DFT results

PET-OMat-S (machine-learned potential) run on Zr₃P [I-4] finished: volume = 20 Å³ per atom
optB88-vdW run on stannite Cu2ZnSiTe4 [I-42m], +0.8% biaxial strain in the (001) plane finished: volume = 28 Å³ per atom
PET-OMat-S (machine-learned potential) run on CsBiSe₂ [R-3m] finished: volume = 35 Å³ per atom
PET-OMAD-S+D3(BJ) (machine-learned potential) run on C₆H₂₁AlN₃P [Cc] finished: volume = 9 Å³ per atom
PET-OMAD-S+D3(BJ) (machine-learned potential) run on Zn₅Cd₃Te₈ [R3m], at 6 gigapascals finished: volume = 26 Å³ per atom
PBEsol run on Ni₄Pd₄Fe [C2/m], +1% (100) biaxial strain finished: volume = 13 Å³ per atom
EAM (force field) run on Ni₄PtCo₂Fe [Pmmm] finished: volume = 11 Å³ per atom
rev-vdW-DF2 run on SnSi4C3Ge2 [Imm2], -0.5% biaxial strain in the (100) plane finished: volume = 16 Å³ per atom
PET-MAD-S 1.6 (machine-learned potential) run on Ti3MoAl2 [P4/mmm], at 8 GPa finished: volume = 15 Å³ per atom
r2SCAN run on La3ZnN [P4/mmm] finished: volume = 24 Å³ per atom
rev-vdW-DF2 run on demicheleite-(I) (BiSI) [Pnma] finished: volume = 31 Å³ per atom [measured: volume = 29.62 Å³/atom (diffraction)]
PBEsol run on Pt₃Nb [Pm-3m], uniaxial [001] strain of -1.5% finished: volume = 15 Å³ per atom [measured: unstrained Pt3Nb (P21/m): volume = 15.35 Å³/atom (diffraction)]